Calculated properties

r²SCAN run on tetragonal AuZnAs (space group P-42m) finished: average volume per atom = 19.3 Å^3/atom
SevenNet-l3i5 (machine-learned potential) run on tetragonal Fe4CoPd2Ni (space group I4/mmm) finished: average volume per atom = 12.5 Å^3/atom
GGA-PBEsol run on monoclinic gallium antimonide (space group P2/m) finished: average volume per atom = 22.9 Å^3/atom
HSE run on tetragonal Rb2TeCl4Br2 (space group I4/mmm) finished: average volume per atom = 33.7 Å^3/atom
HSE06+D3 run on rhombohedral selenium (space group R-3), under 3 GPa pressure finished: average volume per atom = 24.1 Å^3/atom [experimental value: Se (R-3) at ambient pressure: volume = 27.51 Å³/atom (diffraction)]
MACE-MPA-0 (machine-learned potential) run on rhombohedral Mg4Zn3O7 (space group R-3m), under 8 GPa pressure finished: average volume per atom = 9.5 Å^3/atom
vdW-DF2 run on tetragonal AgBGeS4 (space group I-4) finished: average volume per atom = 22.0 Å^3/atom
MACE-MPA-0 (machine-learned potential) run on L12 LaSn3 (space group Pm-3m) finished: average volume per atom = 27.7 Å^3/atom [experimental value: volume = 27.34 Å³/atom (diffraction)]
r²SCAN run on rhombohedral HfTa2VC3 (space group R3m), ε_biax = -2% in the (0001) plane finished: average volume per atom = 11.9 Å^3/atom
rVV10 run on skippenite (Bi2Se2Te) (space group R-3m), +1.2% [0001] uniaxial strain finished: average volume per atom = 32.0 Å^3/atom [experimental value: unstrained Bi2Se2Te (R-3m): volume = 29.43 Å³/atom (diffraction)]
GGA-PBE run on tetragonal LuFe10P2 (space group P4/nmm) finished: average volume per atom = 12.1 Å^3/atom
GGA-PBEsol run on trigonal Pb2Zn2SSe3 (space group P3m1) finished: average volume per atom = 27.9 Å^3/atom
r²SCAN run on orthorhombic La4GePTe2 (space group Cmmm) finished: average volume per atom = 31.9 Å^3/atom
GGA-PBEsol run on Cr4SbP7 (space group P1), at 20 GPa finished: average volume per atom = 12.0 Å^3/atom
r²SCAN+D3(BJ) run on NbMoS4 (space group R3m) finished: average volume per atom = 18.4 Å^3/atom
r²SCAN run on tetragonal V2CoIrSi2 (space group P-4m2), +1% [110] uniaxial strain finished: average volume per atom = 14.4 Å^3/atom
r²SCAN run on AsAl3N2P2 (space group P3m1) finished: average volume per atom = 15.9 Å^3/atom
MACE-MPA-0 (machine-learned potential) run on trigonal ThCu2As2 (space group P-3m1) finished: average volume per atom = 20.1 Å^3/atom
GGA-PBEsol run on tetragonal Al2Zr2TeSe (space group P4mm), ε_biax = -1% in the (110) plane finished: average volume per atom = 21.3 Å^3/atom
GGA-PBEsol run on orthorhombic WTi3O8 (space group Immm) (remark: doubtful) finished: average volume per atom = 10.6 Å^3/atom
r²SCAN+rVV10 run on tetragonal LaScAl2O6 (space group P4/mmm), under 9 GPa pressure finished: average volume per atom = 9.7 Å^3/atom
r²SCAN+rVV10 run on alpha-lead(II) oxide (space group P4/nmm) finished: average volume per atom = 19.8 Å^3/atom [experimental value: volume = 19.88 Å³/atom (300 K, diffraction)]
GGA-PBEsol run on tetragonal Pt2NiSn (space group P4/mmm) finished: average volume per atom = 15.0 Å^3/atom
GGA-PBEsol run on orthorhombic Zr3AlN (space group Cmcm), -1.5% [001] uniaxial strain finished: average volume per atom = 17.0 Å^3/atom
GGA-PBEsol run on Ca3MgIn16 (space group Pm) finished: average volume per atom = 26.1 Å^3/atom
GGA-PBEsol run on rhombohedral Al6C3N2 (space group R-3m), under 6 GPa pressure finished: average volume per atom = 10.9 Å^3/atom [experimental value: Al6C3N2 (R-3m) at ambient pressure: volume = 11.08 Å³/atom (diffraction)]
GGA-PBEsol run on RuB (space group Immm) finished: average volume per atom = 10.1 Å^3/atom
EAM (force field) run on monoclinic Co3Ni7 (space group C2/m) finished: average volume per atom = 11.0 Å^3/atom
MACE-MPA-0 (machine-learned potential) run on CdSnBi2 (space group Pmmn) finished: average volume per atom = 30.1 Å^3/atom
r²SCAN run on MnFe2PtPd2 (space group P4mm) finished: average volume per atom = 14.2 Å^3/atom
EAM (force field) run on D019 MoCo3 (space group P6_3/mmc) finished: average volume per atom = 12.2 Å^3/atom [experimental value: volume = 11.69 Å³/atom (diffraction)]
PET-OMat-S (machine-learned potential) run on cubic TiCuNiGa (space group F-43m) finished: average volume per atom = 13.1 Å^3/atom